Formula	Symmetry	System	Method	Result	lab value
ordered AlP0.5As0.5	R-3m	-	r2SCAN meta-GGA	lattice parameter a 3.941 angstrom; length of lattice vector c 40.00 angstrom; mass density 2.960 g/cc; mean distance to the closest neighbouring atom 2.390 angstrom	-
VSn2PtS8	P2/m	uniaxial strain ε = -3.6% along [100]	rev-vdW-DF2	lattice parameter a 6.002 angstrom; b-axis length 3.587 angstrom; length of lattice vector c 11.32 angstrom; mass density 5.044 g/cc; mean distance to the closest neighbouring atom 2.468 angstrom; d_min(Sn–first shell) 2.531 angstrom	-
ordered Ga0.5Al0.5N	C2/m	-	DFT (PBEsol)	lattice parameter a 9.703 angstrom; b-axis length 2.925 angstrom; length of lattice vector c 5.071 angstrom; mass density 5.845 g/cc; mean distance to the closest neighbouring atom 2.054 angstrom; β angle of the conventional unit cell 99.99 °	-
chalcopyrite AgInTe2	-	-	HSE06 hybrid DFT	lattice parameter a 6.530 angstrom; length of lattice vector c 12.83 angstrom; mass density 5.803 g/cc; mean distance to the closest neighbouring atom 2.810 angstrom; d_min(Te–first shell) 2.810 angstrom; longest Te–X distance (X = first-shell neighbor) 2.812 angstrom	a = 6.42, c = 12.59 Å (chalcopyrite, 298 K), density 6.08 g/cm³ (chalcopyrite)
Cs2TaOBr5	I4mm	-	HSE06 hybrid DFT	lattice parameter a 7.569 angstrom; length of lattice vector c 11.42 angstrom; mass density 4.377 g/cc; mean distance to the closest neighbouring atom 2.682 angstrom; d_min(Ta–first shell) 1.729 angstrom; longest Ta–X distance (X = first-shell neighbor) 1.729 angstrom	-
MgHg5S2Te4	P3m1	-	r2SCAN meta-GGA	lattice parameter a 4.492 angstrom; length of lattice vector c 21.96 angstrom; mass density 6.932 g/cc; mean distance to the closest neighbouring atom 2.711 angstrom; d_min(Te–first shell) 2.765 angstrom; longest Te–X distance (X = first-shell neighbor) 2.858 angstrom	-
MgScNO	Pbcm	-	HSE06 hybrid DFT	lattice parameter a 7.298 angstrom; b-axis length 6.141 angstrom; length of lattice vector c 4.393 angstrom; mass density 3.349 g/cc; mean distance to the closest neighbouring atom 2.053 angstrom; d_min(N–first shell) 2.090 angstrom	-
C7H8O2Te	P-1	P = 2 GPa	r2SCAN+D3(BJ)	lattice parameter a 7.459 angstrom; b-axis length 7.751 angstrom; length of lattice vector c 7.733 angstrom; mass density 2.474 g/cc; mean distance to the closest neighbouring atom 1.200 angstrom; d_min(O–first shell) 1.238 angstrom	-
HfMo3Cr2N6	P3m1	-	r2SCAN meta-GGA	lattice parameter a 2.851 angstrom; length of lattice vector c 16.50 angstrom; mass density 9.359 g/cc; mean distance to the closest neighbouring atom 2.119 angstrom	-
Cu3PO4	P-43m	-	r2SCAN meta-GGA	lattice parameter a 4.471 angstrom; mass density 5.306 g/cc; mean distance to the closest neighbouring atom 1.752 angstrom	-
InScGe2O7	C2/m	-	DFT (PBEsol)	lattice parameter a 10.63 angstrom; b-axis length 8.757 angstrom; length of lattice vector c 6.621 angstrom; mass density 4.965 g/cc; mean distance to the closest neighbouring atom 1.818 angstrom; β angle of the conventional unit cell 115.1 °	-
W2C	P-31m	(11-20)-plane biaxial strain: +2%	r2SCAN meta-GGA	lattice parameter a 5.293 angstrom; length of lattice vector c 4.843 angstrom; mass density 16.41 g/cc; mean distance to the closest neighbouring atom 2.107 angstrom; d_min(C–first shell) 2.094 angstrom; longest C–X distance (X = first-shell neighbor) 2.148 angstrom	unstrained W2C (β): density 17.34 g/cm³ (X-ray density); unstrained W2C (ε-Fe2N type, P-31m): a = 5.184, c = 4.721 Å (powder, quenched from 2370-2670 K, neutron diffraction)
MgZrIrAl	F-43m	-	r2SCAN meta-GGA	lattice parameter a 6.420 angstrom; mass density 8.402 g/cc; mean distance to the closest neighbouring atom 2.780 angstrom	-
Sb4Te3	R-3m	-	r2SCAN+D3(BJ)	lattice parameter a 4.300 angstrom; length of lattice vector c 84.05 angstrom; mass density 6.440 g/cc; mean distance to the closest neighbouring atom 3.000 angstrom; d_min(Sb–first shell) 2.914 angstrom; longest Sb–X distance (X = first-shell neighbor) 3.170 angstrom	a = 4.275, c = 83.564 Å (293 K, diffraction)
C22H10Cl4N2	P-1	P = 6 GPa	HSE06+D3	lattice parameter a 6.555 angstrom; b-axis length 8.149 angstrom; length of lattice vector c 8.258 angstrom; mass density 1.983 g/cc; mean distance to the closest neighbouring atom 1.231 angstrom; d_min(C–first shell) 1.077 angstrom	-
Hf4FeCuP2	Pm	uniaxial strain ε = +2% along [001]	r2SCAN meta-GGA	lattice parameter a 5.162 angstrom; b-axis length 3.538 angstrom; length of lattice vector c 7.588 angstrom; mass density 11.37 g/cc; mean distance to the closest neighbouring atom 2.471 angstrom; d_min(Hf–first shell) 2.577 angstrom	-